DFT results

Crystal, Space group, Functional, Bulk modulus B [GPa], experimental value
Ca2 O4 Sn1, Pbam, r2SCAN+rVV10, 136, "bulk modulus 125 GPa (orthorhombic Pb2PtO4-type, 300 K, high-pressure synchrotron powder XRD)"
BiW7(P2O7)8, P-1, r2SCAN+U, 57, -
Ho2 Mn2 O7, Fd-3m, r²SCAN, 219, -
D019 Ti3Ga, -, r²SCAN, 118, -
La3 Rh1 Sn2, Pnma, r2SCAN+rVV10, 50, -
Bi1 Cu2 Tb5, I4/mcm, r²SCAN, 61, -
Ba2CoO4, P21/c, r²SCAN, 64, -
Ca2Zn5Si, Amm2, r²SCAN, 61, -
Co2 Si2 U1, I4/mmm, r²SCAN, 154, -
Cu1 S3 Sc1 Sr1, Cmcm, r²SCAN, 67, -
I3 La3 Sb1, I4_132, r²SCAN, 28, -
YNiSb, F-43m, r2SCAN+rVV10, 101, -
Mg3In5, I4/mmm, r²SCAN, 46, -
ZrFe5Si3, P63/m, r²SCAN, 153, -
In1 Sc2 Se4, C2/m, r²SCAN, 43, -
Ca13 Nb3 O36 Si8, P1, r²SCAN, 102, -